MnCoNi2 in Pmmm, -0.5% uniaxial strain along [001]
functional: PBEsol
cell volume per atom: 11 Å³ per atom

Ba2TiRuO6 in P4/mmm, -0.5% biaxial strain in the (001) plane
functional: PBE
cell volume per atom: 13 Å³ per atom

Sr3Hf2SnO9 in P4/mmm
functional: PBE
cell volume per atom: 14 Å³ per atom

Si3Sb4 in P63/m, No. 176, +3% [1-100] uniaxial strain
functional: PBEsol
cell volume per atom: 32 Å³ per atom

SnAuLi2 in F-43m, No. 216, under 1.5 GPa
functional: optB88-vdW
cell volume per atom: 17 Å³ per atom
experiment: SnAuLi2 (F-43m) at ambient pressure: volume 16.68 Å³/atom (diffraction)

cubic SnCaO3
functional: MACE-MPA-0+D3(BJ) (machine-learned potential)
cell volume per atom: 13 Å³ per atom
experiment: volume 10.97 Å³/atom (diffraction)

ordered InP0.25Sb0.75 in Amm2, No. 38
functional: PBE
cell volume per atom: 34 Å³ per atom

SnWO5 in Amm2
functional: PBE
cell volume per atom: 14 Å³ per atom

AlIn5As6 in Cm, No. 8
functional: PBE
cell volume per atom: 28 Å³ per atom

Zr2BiAuO6 in P4/mmm, No. 123, under 1.5 GPa
functional: PBE
cell volume per atom: 14 Å³ per atom

Hg2Na4SbAs in Amm2, No. 38
functional: PBE
cell volume per atom: 27 Å³ per atom

Ni4SiGe in P-6m2
functional: PET-OMat-S (machine-learned potential)
cell volume per atom: 11 Å³ per atom

β-K2SO4-type Ba2SiO4
functional: PBEsol
cell volume per atom: 16 Å³ per atom
experiment: volume 15.84 Å³/atom (diffraction)

CsSbP2O8 in P-3, No. 147, +1.6% [0001] uniaxial strain
functional: MACE-MPA-0 (machine-learned potential)
cell volume per atom: 16 Å³ per atom
experiment: unstrained CsSbP2O8 (P-3): volume 15.50 Å³/atom (293 K, diffraction)

Ba2LaNbO6 in P4/mmm
functional: PBEsol
cell volume per atom: 16 Å³ per atom
experiment: Ba2LaNbO6 (C2/m): volume 16.10 Å³/atom (diffraction)

rock salt RbF
functional: PET-OMat-S (machine-learned potential)
cell volume per atom: 24 Å³ per atom
experiment: volume 22.43 Å³/atom (diffraction)

zinc blende GaN
functional: PBE+D3(BJ)
cell volume per atom: 12 Å³ per atom
experiment: GaN (P63mc): volume 11.52 Å³/atom (diffraction)

hcp Hf in P63/mmc, at 1.5 GPa
functional: PBEsol
cell volume per atom: 21 Å³ per atom
experiment: Hf (P63/mmc) at ambient pressure: volume 22.38 Å³/atom (diffraction)

Co3Ti3Si2Ge in P-6, No. 174, ε_biax = +2% in the (0001) plane
functional: PBE
cell volume per atom: 13 Å³ per atom

PtZrSe4 in P21/m, No. 11
functional: rev-vdW-DF2
cell volume per atom: 24 Å³ per atom

HgCs2S in Fm-3m, No. 225
functional: vdW-DF-C09
cell volume per atom: 34 Å³ per atom

3R beta-In2Se3
functional: PBE+D3(BJ)
cell volume per atom: 25 Å³ per atom
experiment: volume 27.85 Å³/atom (diffraction)

GaCuAg in I4mm, No. 107
functional: PET-OMAD-S (machine-learned potential)
cell volume per atom: 14 Å³ per atom

ordered Ga0.5Al0.5Sb in P3m1, No. 156
functional: PBE
cell volume per atom: 30 Å³ per atom

V4Mn3MgO12 in Im-3, No. 204
functional: MACE-MPA-0 (machine-learned potential)
cell volume per atom: 10 Å³ per atom

HgPbTe2 in P4/mmm, No. 123
functional: r²SCAN+rVV10
cell volume per atom: 31 Å³ per atom

spinel CdY2S4, ε_biax = +1% in the (001) plane
functional: PET-OMAD-S (machine-learned potential)
cell volume per atom: 25 Å³ per atom

SiTi in Fm-3m, -1% biaxial strain in the (001) plane
functional: r²SCAN
cell volume per atom: 16 Å³ per atom

V3NbC3Si in Immm
functional: PBE
cell volume per atom: 11 Å³ per atom

Co2EuGe2 in I4/mmm, No. 139
functional: SevenNet-0 (machine-learned potential)
cell volume per atom: 17 Å³ per atom

MoGeSi in I4mm, No. 107, -1.5% [001] uniaxial strain
functional: PBE
cell volume per atom: 14 Å³ per atom

InAl2N3 in Cmc21, +1.5% uniaxial strain along [001]
functional: PBEsol
cell volume per atom: 12 Å³ per atom